Cl₆Na₂Zr (R3̄, rhombohedral)
functional: HSE06+D3(BJ)
computed bandgap energy: 4.91 eV

ScZrRuFe (F-43m)
functional: PBEsol+SOC
computed bandgap energy: 0.00 eV

Al₂As₂InP (C2/m, monoclinic)
functional: HSE06
computed bandgap energy: 0.00 eV

famatinite-type In₀.₂₅Ga₀.₇₅N, (100)-oriented surface, 4.6 Å film
functional: HSE06
computed bandgap energy: 1.35 eV
experimental value: In0.25Ga0.75N (alloy, P63mc): band gap 2.55 eV (film, 105 nm, 295 K, optical transmission)

AsAuSr (P6₃/mmc, hexagonal), (112̄0)-oriented surface, 11.1 Å film
functional: PBEsol
computed bandgap energy: 0.00 eV

CuS₄SrTa (P2₁/m, monoclinic)
functional: HSE06
computed bandgap energy: 3.08 eV

CoFe₂Ni₃ (Cmmm, orthorhombic)
functional: WC
computed bandgap energy: 0.00 eV

Ga₂PdRu (P4/mmm, tetragonal), (110)-oriented surface, 6.5 Å film
functional: PBEsol
computed bandgap energy: 0.00 eV